Simulation summary

| formula | symmetry | system | functional | remark | result | observed |
|---|---|---|---|---|---|---|
| ordered In₀.₅Ga₀.₅S | P3m1 | keeping the InGaSe₂ lattice | DFT-LDA | - | calculated min. direct gap 0.419 eV | - |
| NbAs2 | C2/m | started as C2/m | B3PW91 | doubtful | calculated min. direct gap 0.683 eV | - |
| Hf₄S₃Se₇Sn | P3m1 | uniaxial [11̄00] strain of +1.6%, laterally clamped | r²SCAN+D3(BJ) | - | calculated min. direct gap 1.451 eV | - |
| FIrS | P3m1 | - | HSE06+D3 | - | calculated min. direct gap 3.254 eV; polycrystalline shear modulus in the Voigt-Reuss-Hill approximation 32.48 GPa; Young's modulus (Voigt–Reuss–Hill average) 80.59 GPa; C11 213.0 GPa; C12 59.28 GPa; C13 19.35 GPa | - |
| KSeO4 | P-1 | +2.25% uniaxial strain along [100] | DSH | - | calculated min. direct gap 9.142 eV | - |
| CaPb₂Te₃ | Immm | uniaxial strain ε = +1% along [010] | BLYP | - | calculated min. direct gap 1.484 eV | - |
| C6H6N4O2 | P-1 | at 4 GPa | HSE06+D3 | - | calculated min. direct gap 3.843 eV | - |
| ZnS | P3m1 | at 6 GPa | r²SCAN0 | - | calculated min. direct gap 4.649 eV | ZnS (zincblende, F-43m) at ambient pressure: band gap = 3.8 eV (direct) |
| Al₆SSe₅ | P3m1 | - | DFT-LDA | - | calculated min. direct gap 1.955 eV | - |
| C₄H₇BrINTe₂ | Cc | under 3 GPa | r²SCAN+D4 | - | calculated min. direct gap 1.746 eV | - |
| C₆H₂B₂Cl₂S₄ | P1̄ | under 2 GPa | DFT-LDA | - | calculated min. direct gap 2.727 eV | - |
| MgPbSe₂ | Amm2 | keeping the PbCdSe₂ lattice | HSE | - | calculated min. direct gap 1.516 eV | - |
| MgCd4S3Te2 | R3m | -1.5% uniaxial strain along [0001] | r²SCAN | - | calculated min. direct gap 0.665 eV | - |
| wolframite InO₄Ta | - | uniaxial [100] strain of -3%, laterally clamped | HSE06@PBE | - | calculated min. direct gap 5.782 eV | - |
| AlInSe₆Zn₃ | R3 | - | r²SCANh | - | calculated min. direct gap 2.392 eV | - |
| CeCs₂I₆ | P3̄m1 | - | r²SCAN | - | calculated min. direct gap 0.879 eV | - |
| Sr4MgZnSb4 | Cm | +1.5% biaxial strain in the (001) plane, other dimensions held | evGW0@r²SCAN | - | calculated min. direct gap 1.437 eV | - |
| C₁₂H₁₂N₂Te₂ | P1̄ | under 2 GPa | r²SCAN0 | - | calculated min. direct gap 2.801 eV | - |
| ordered GeS₀.₅Se₀.₅ | Pmn2₁ | under biaxial strain of +1.6% in the (010) plane, other dimensions fixed | MS2 | - | calculated min. direct gap 1.430 eV | unstrained GeS0.5Se0.5 (alloy, Pnma): smallest direct gap = 1.38 eV (polarised absorption and photoreflectance) |
| Cd₃S₂Te | Cm | (001) biaxial strain, ε = +4.5% | PBEsol+D3(BJ) | - | calculated min. direct gap 0.532 eV | - |
| CdS | R3m | under 4.5 GPa | r²SCANh | - | calculated min. direct gap 2.346 eV | CdS (wurtzite, P63mc) at ambient pressure: band gap = 2.42 eV (at Γ) |
| Ag₃C₆CdKN₆ | P312 | (0001) biaxial strain, ε = +1% | PBE0 | - | calculated min. direct gap 4.357 eV | - |
| C₃H₁₂AlN | R3m | - | evGW@r²SCAN | - | calculated min. direct gap 10.07 eV | - |
| beta-GaS | - | under 1 GPa | HSE06+D3 | - | calculated min. direct gap 2.760 eV | GaS (P63/mmc) at ambient pressure: smallest direct gap = 2.79 eV (powder, diffuse reflectance) |
| Ba4P2S | Fd-3m | - | PBEsol+D3(BJ) | - | calculated min. direct gap 1.117 eV | - |
| Ne | Fm3̄m | - | r²SCAN+D4 | - | calculated min. direct gap 13.24 eV | Ne (Fm-3m): band gap = 21.58 eV (at an unstated temperature, by optical transmission, on a film) |
| ordered Cd₂Ge₀.₅Si₀.₅O₄ | P2/m | - | HSE06@PBE | - | calculated min. direct gap 2.347 eV | - |
| As₂Ga₂InP | P3m1 | (0001) biaxial strain, ε = +3% | N12-SX | - | calculated min. direct gap 0.880 eV | - |
| AtI₇Sn₄ | Cm | - | HSE12 | - | calculated min. direct gap 2.419 eV; harmonic mean of the directional hole effective masses 0.754 mₑ | - |
| Ba2Ca2SbBiSe | I4mm | - | HSE12 | - | calculated min. direct gap 1.252 eV | - |
| La4Ti3O12 | R-3 | - | DD-RSH-CAM | - | calculated min. direct gap 5.553 eV | band gap = 3.9 eV (powder, diffuse reflectance) |
| S₂SeZn₃ | P4̄m2 | - | SCAN | - | calculated min. direct gap 2.188 eV | - |